Simulation summary

Compound & Symmetry & Case & Theory & Remark & Result & experiment \\
\hline
PtCu3 & Pm-3m & Fe substituting for Cu, 1 in 24 & LDA & - & density of states within about 0.4 eV of the Fermi level 0.473 states/eV per atom; spin polarisation near the Fermi level -14.16 %; net spin moment of the cell 3.917 μB; largest spin moment on one atom 2.986 μB & - \\
Sn2S3Se & P-1 & two-dimensional (2D) nanosheet, 2 monolayers & r2SCAN+rVV10 & - & calculated band gap 1.48 eV & - \\
Ga6Al2N5P3 & Cm & Ga(i)⁰ defect, pure-element reservoirs, 32-atom supercell & HSE06 & doubtful: it includes the strain energy of another functional's geometry & defect formation energy 4.85 eV & - \\
Ti5Zn2Ga5 & C2/m & Ta(Ti) defect (next to 6 Ga, 2 Ti and 4 Zn), 20% Ta substitution & r2SCAN & - & density of states within about 0.4 eV of the Fermi level 0.506 states/eV per atom & - \\
In2Al4N5As & P3m1 & Al(i)⁰ defect, pure-element reservoirs, 48-atom supercell & AM05 & doubtful: it includes the strain energy of another functional's geometry & defect formation energy 2.65 eV & - \\
α-trisilicon tetranitride & - & Mn(Si) defect (site 1 of 2), sublattice concentration 1/24 & PBEsol+SOC & - & net spin moment of the cell 2.999 μB; largest spin moment on one atom 2.603 μB; largest orbital moment on one atom, in size 0.026 μB & - \\
TaO2F & Ima2 & Mo substituting for Ta, 1 in 8 & HSE06 & doubtful & net spin moment of the cell 1 μB & - \\
VGa4 & Im-3m & - & PBEsol+DMFT & - & largest lasting moment of a d shell in the paramagnet 0.518 μB; largest instantaneous moment of a d shell 1.856 μB; mass enhancement of the quasiparticles 1.371 & - \\
niobium trisulphide-I & P-1 & Pb(Nb) defect (site 1 of 2), sublattice concentration 1/8 & r2SCAN+rVV10 & - & substitution energy 3.57 eV & - \\
Sc2Fe3Ir & P63/mmc & Mn(Fe) defect, sublattice concentration 1/18 & r2SCAN & doubtful & lattice constant a 4.974 Å; lattice constant c 8.425 Å; mean distance from the doped site to its 12 nearest neighbours 2.767 Å; change in volume per atom 0.794 % & - \\
Lu6In2S11O & P1 & - & PBEsol & - & mean electron mass 0.94 m_e & - \\
Ga4Al3Sb7 & P1 & Al(Ga)⁰ defect (site 2 of 2), pure-element reservoirs, 28-atom supercell & PBEsol & - & defect formation energy 0.00 eV & - \\
Ti8Zn & I4/mmm & (001) facet, slab thickness = 5.9 Å & PET-OMat-S (machine-learned potential) & - & surface energy 1.57 J/m2 & - \\
beta-HgS & F-43m & Zr substituting for Hg, 1 in 16 & HSE06 & - & calculated widest gap near the Fermi level 0.532 eV; calculated gap between filled and empty levels 0.000 eV & HgS (F-43m): optical gap 0.54 eV (film, absorption edge from transmission and reflection) \\
Li4ZnN2 & R-3m & - & r2SCAN & - & volume 10.2 Å³/atom & - \\
Pd8CuIn2 & - & film, in (100) orientation,, ≈13-Å-thick layer, indices in the ordered crystal's lattice basis & PBEsol & - & work function 4.46 eV & - \\